DFT results

We ran r²SCAN on orthorhombic AsPTa2 (Imm2, no. 44) and found that its cell volume per atom is 16.5 A^3/atom.
When cubic Nb2WZr (Fm-3m, no. 225) is calculated with LDA, the cell volume per atom is 17.2 A^3/atom.
When CsMgCuSe2 (Cmme) is calculated with PET-OMat-S (machine-learned potential), the cell volume per atom is 29.7 A^3/atom.
When t-Se (+3% uniaxial strain along [0001]) is calculated with HSE06+D3(BJ), the cell volume per atom is 24.9 A^3/atom. Experiment gives unstrained Se (P3221) a volume of 27.10 Å³/atom (diffraction).
We ran r²SCAN on post-perovskite MgGeO3 (Cmcm) (+0.5% biaxial strain in the (100) plane) and found that its cell volume per atom is 9.2 A^3/atom. Experimentally, unstrained MgGeO3 (C2/c) has a volume of 10.88 Å³/atom (293 K, diffraction).
We ran PET-MAD-S 1.6 (machine-learned potential) on triclinic GaInSSe2TeZn (P1, no. 1) and found that its cell volume per atom is 26.9 A^3/atom.
When monoclinic NbO4Y (P21/c, no. 14) is calculated with r²SCAN, the cell volume per atom is 13.1 A^3/atom. When NbO4Y (C2/c) is measured, the volume is 12.36 Å³/atom (diffraction).
When rhombohedral AuIrSe2 (R-3m, no. 166) is calculated with LC-ωPBE, the cell volume per atom is 21.2 A^3/atom.
We ran TM on hexagonal C2GeMo4Zn (P-6m2, no. 187) and found that its cell volume per atom is 13.1 A^3/atom.
We ran r²SCAN on hexagonal NbNi5 (P-62m, no. 189) and found that its cell volume per atom is 11.5 A^3/atom.
We ran GGA-PBEsol on rhombohedral C2Sc3 (R-3c, no. 167) and found that its cell volume per atom is 14.9 A^3/atom.
When CaFeOSe (P21) is calculated with PET-OMat-S+D3(BJ) (machine-learned potential) (remark: doubtful), the cell volume per atom is 18.1 A^3/atom.